Computed values

DFT (PBE) predicts that GaAlO3 [R-3] has a volume of 9.4 Å³/atom. non-SCC DFTB (tight binding) gives high tridymite (SiO2) (ε_[0001] = -0.8%, uniaxial) an energy relative to the unstrained cell of 0.694 meV/atom and a uniaxial stress, positive in tension of -1.703 GPa. DFT (PBEsol) gives ZnS [P6_3mc, No. 186] ((0001) plane strained biaxially by +4.5%, remaining dimensions unchanged) a mean distance to the nearest neighbour of 2.358 Å, a shortest distance from Zn to its first shell of neighbours of 2.357 Å and a longest distance from Zn to its first shell of neighbours of 2.401 Å. PBE+D3(BJ) predicts that Mo4S3Te5 [Pm] has a volume of 21.8 Å³/atom. DFT-LDA gives PbRu2SnO6 [P4/mmm, No. 123] (remark: doubtful: the cell isn't fully relaxed) a net moment of 0.11 μB/atom. DFT (PBEsol) gives Nb2S5 [Pbam, No. 55] (P = 7.5 GPa) a density of states within about 0.4 eV of the Fermi level of 0.457 states/eV per atom and an enthalpy relative to the I4/mmm structure of -572.2 meV/atom. DFT (PBEsol) predicts that A15 V3Si ((001) plane strained biaxially by +1.5%, remaining dimensions unchanged) has a mean distance to the nearest neighbour of 2.396 Å, a shortest distance from V to its first shell of neighbours of 2.320 Å and a longest distance from V to its first shell of neighbours of 2.892 Å. PET-OMAD-S (machine-learned potential) gives Ba2Cu2PSb [P-6m2, No. 187] (biaxially strained by +2% in the (0001) plane) a volume of 26.0 Å³/atom. revTPSS gives MnFePtNi [P4mm, No. 99] an energy of formation of -0.14 eV/atom. DFT (PBE) predicts that Pd3Cu3Sn2 [R3m] (remark: doubtful: it includes the strain energy of another functional's geometry) has an energy of formation of -0.10 eV/atom. PBE+D3 predicts that InTe [P6_3/mmc, No. 194] (biaxially strained by -1.2% in the (0001) plane) has a calculated smallest direct gap of 0.405 eV. As measured, InTe (P63/mmc) has a band gap of 1.8 eV (film, 2 layers, scanning tunnelling spectroscopy). DFT (PBE) predicts that ZrTaN2 [P-3m1, No. 164] has a density of states within about 0.2 eV of the Fermi level of 0.401 states/eV per atom and a mean Fermi velocity of 4.974 10⁵ m/s. PBE+U predicts that Sr4Fe2In2O9 [Fmmm, No. 69] has a lattice constant a of 8.260 Å, a lattice constant b of 8.602 Å and a lattice constant c of 15.73 Å. r2SCAN+rVV10 gives SrPbRu2O6 [Pmma, No. 51] (Pmma ordering, 33% unlike pairs) a net moment of 0.40 μB/atom. PBE0@PBE predicts that ordered Cs0.5K0.5Cl [R-3m, No. 166] has a calculated smallest direct gap of 7.112 eV. PBE+U gives Eu2Fe2CoGe5 [Ibam, No. 72] a lattice constant a of 9.842 Å, a lattice constant b of 12.35 Å and a lattice constant c of 5.800 Å.